First-principles data

| formula | symmetry | case | method | remark | result | experimental value |
|---|---|---|---|---|---|---|
| Te2AsPSe | C2/m | - | r²SCAN+D3(BJ) | doubtful: the cell and its end members may not have kept one structure | energy of mixing from Te2As2Se and Te2P2Se in the R-3m structure 7.476 meV/atom | - |
| Be1 S2 Zn1 | Pmn2_1 | - | r²SCAN+SOC | - | mean electron effective mass 0.40 electron masses | - |
| LiScAlBiO6 | R3 | -3% uniaxial strain along [1-100] | DFT-LDA | - | calculated smallest direct gap 1.431 eV | - |
| Nb2 Ta1 W5 | I4/mmm | - | r²SCAN+SOC | - | density of states within about 0.2 eV of the Fermi level 0.444 states/eV per atom | - |
| YScAl2N4 | R3m | -2.4% biaxial strain in the (10-10) plane, other dimensions held | hybrid DFT (HSE06) | - | calculated band gap 1.1 eV | - |
| zirconium(IV) nitride | R-3m | biaxially strained by -1.6% in the (0001) plane | DFT (PBEsol) | - | volume 12 Å³ per atom | unstrained Zr3N4 (I-43d): volume = 10.94 Å³/atom (diffraction) |
| skippenite (Bi2Se2Te) | R-3m | +3.6% shear strain between [1-100] and [11-20] | r²SCAN+D3(BJ) | - | mean distance to the nearest neighbour 2.923 Å; shortest distance from Bi to its first shell of neighbours 2.848 Å; longest distance from Bi to its first shell of neighbours 3.239 Å | - |
| C3 Ti1 Zr2 | I4/mmm | - | DFT (PBEsol) | - | volume 12 Å³ per atom | - |